orthorhombic PbBrCl (No. 65); HSE06@PBE; computed band gap: 3.3 eV
trigonal Co$_6$N (No. 162), spin polarization neglected; LDA; average DOS within approximately ±0.2 eV of the Fermi level: 2.446 states/eV per atom
monoclinic BaCrMoO$_6$ (No. 8); MACE-MPA-0 (machine-learned potential) (remark: doubtful: it relaxed to a cell whose proportions differ from the given one's by over 8%; without LO-TO splitting); highest Γ-point phonon frequency: 882 cm-1
LiCdI3 (C2/m), +1.6% uniaxial strain along [100]; HSE06+D3; computed lowest direct bandgap: 3.649 eV
borazine (BNH$_2$); HISS; effective mass of electrons: 1.63 m0
monoclinic Cs$_4$Ca$_4$AsPSb$_2$ (No. 5); PET-OMat-S+D3(BJ) (machine-learned potential); total-energy difference E − E(ordered I4mm): -3.929 meV/atom
trigonal ZrTa$_3$Si$_2$C$_6$ (No. 156); r2SCAN; average DOS within approximately ±0.4 eV of the Fermi level: 0.242 states/eV per atom
tetragonal La$_2$Ni$_4$InSi$_3$ (No. 115), ε_[100] = -1.5%, uniaxial; BEEF-vdW; V/N: 17 Å³ per atom
Sn2GeSiO8 (I-4); r2SCAN; computed lowest direct bandgap: 2.405 eV
Pt2GaS3 (Cm); MACE-MPA-0 (machine-learned potential) (remark: without LO-TO splitting); highest Γ-point phonon frequency: 413 cm-1
tetragonal Cu$_4$Fe$_3$Ni (No. 115); OFR2; total magnetic moment per atom: 1.1 μB per atom
orthorhombic Ta$_3$Ti$_2$W$_3$ (No. 71), ε_[001] = -1.6%, uniaxial; r2SCAN; unit cell dimension a: 3.253 Å; b: 4.560 Å; length of lattice vector c: 18.08 Å; mass density: 14.74 g/cm^3; mean distance to the closest neighbouring atom: 2.722 Å; distance from tungsten to the closest atom in its first coordination shell: 2.663 Å
monoclinic SnGePb$_4$ (No. 8), under 4 GPa; r2SCAN; distance from Pb to its farthest first-shell neighbor: 2.919 Å; ΔV/V$_0$: -8.850 %
Mn$_2$AlB$_2$ MAB phase, ε_[001] = -1%, uniaxial; PBEsol; unit cell dimension a: 2.874 Å; b: 11.02 Å; length of lattice vector c: 2.770 Å; mass density: 6.000 g/cm^3; mean distance to the closest neighbouring atom: 1.991 Å; distance from manganese to the closest atom in its first coordination shell: 2.105 Å; vs measured: Mn2AlB2 (Cmmm): a = 2.92, b = 11.08, c = 2.89 Å (diffraction, on the paper's own axes)
tetragonal Sr$_2$Zn$_4$GeSi$_3$ (No. 115), (001) in-plane biaxial strain of +2%; PBEsol+D3; average DOS within approximately ±0.2 eV of the Fermi level: 0.253 states/eV per atom
NiAs-type BeSe, under 8 GPa; HLE16; directionally averaged hole effective mass (harmonic mean): 0.424 m0
cubic La$_2$AgHg (No. 225); PBEsol; V/N: 27 Å³ per atom
Sb2AsS2 (C2/m), +1.5% biaxial strain in the (001) plane; HSE06+D3; distance from S to its farthest first-shell neighbor: 2.703 Å; (001) out-of-plane strain: -0.965 %
SnBiSbTe4 (P21/m), on the lattice of GeBiSbTe4; r2SCAN+rVV10; mean distance to the closest neighbouring atom: 3.022 Å; mean Sn-site bond distance (CN = 6): 3.109 Å
MgZrHg (P4/nmm); r2SCAN; K$_0$: 70 GPa
tetragonal Sr$_2$InBi$_5$ (No. 139); PBEsol; E$_f$: -0.5 eV/atom
orthorhombic Zn$_3$STe$_2$ (No. 21); MACE-MPA-0 (machine-learned potential) (remark: without LO-TO splitting); highest Γ-point phonon frequency: 228 cm-1
orthorhombic TiNbRu$_2$Co$_2$ (No. 44), (010) in-plane biaxial strain of +1.5%; r2SCAN; average DOS within approximately ±0.2 eV of the Fermi level: 1.193 states/eV per atom; strain energy: 7.222 meV/atom; average of the two in-plane principal stresses (tension taken as positive): 5.526 GPa
AgGaO2 (Pna21), +1% biaxial strain in the (100) plane; r2SCAN; unit cell dimension a: 5.435 Å; b: 7.248 Å; length of lattice vector c: 5.582 Å; mass density: 6.331 g/cm^3; mean distance to the closest neighbouring atom: 1.969 Å; distance from gallium to the closest atom in its first coordination shell: 1.847 Å; vs measured: AgGaO2 (Pna21): a = 5.562, b = 7.147, c = 5.469 Å (synchrotron powder XRD, on the paper's own axes)